Simulation summary

At the PET-OMAD-S (machine-learned potential) level, CuO (P42/mmc) (remark: without LO-TO splitting) shows a highest optical phonon frequency at Γ of 527 cm^-1. As measured, CuO (monoclinic tenorite, C2/c) has a highest zone-centre phonon of 633.5 cm⁻¹ (powder, in situ Raman). According to r²SCAN, a 2D sheet of Se2 Sn1 Zn1 has a hole eff. mass (directional harmonic avg.) of 0.255 mₑ. According to PBE, Nb3 W1 (#123) (+1.6% biaxial strain parallel to (100), zero out-of-plane strain) has an average DOS within approximately ±0.2 eV of the Fermi level of 1.130 states/eV per atom. At the r²SCAN level, Fe1 W1 (#65) (-3.6% biaxial strain parallel to (001), zero out-of-plane strain) shows a total magnetic moment per atom of 0.00 μB per atom. At the PBE level, Fe2 Ni1 (#139) shows an average DOS within approximately ±0.2 eV of the Fermi level of 0.802 states/eV per atom, an average Fermi velocity of 3.605 10⁵ m/s, a spin polarization near the Fermi level of -36.65 % and a highest spin magnetic moment among all atomic sites of 2.553 μB. According to PBEsol, a 2D sheet of ordered GaTe0.5Se0.5 has a hole eff. mass (directional harmonic avg.) of 0.185 mₑ and a mean in-plane stiffness (2D Young's modulus) of 63.33 N/m. At the LDA level, Al2 Ge2 Te5 (#164) (remark: doubtful) shows an average DOS within approximately ±0.2 eV of the Fermi level of 0.134 states/eV per atom. At the PET-MAD-S 1.6 (machine-learned potential) level, ordered Hf0.4Ti0.6N (#166) ((0001) biaxial strain, ε = -1%) shows a strain energy per atom of 2.656 meV/atom and a half-trace of the in-plane stress tensor (compression negative) of -4.163 GPa. At the vdW-DF-C09 level, Fe2 Mn1 Pd4 Pt5 (#25) shows a total magnetic moment per atom of 1.08 μB per atom. According to MACE-MPA-0 (machine-learned potential), Ge1 Mn1 O6 Sr2 (#164) (P = 3 GPa) (remark: not the ground state) has a volume per atom of 12.6 Å³ per atom. At the PW91 level, a 2D sheet of B1 N1 (+1.6% in-plane biaxial strain) shows a VBM depth below vacuum of 5.93 eV. According to PBE0, 2H-PbI2 ((0001) biaxial strain, ε = -1.5%) has a calculated E_gap of 3.52 eV. When unstrained PbI2 (P-3m1) is measured, the band gap is 2.32 eV (298 K, direct).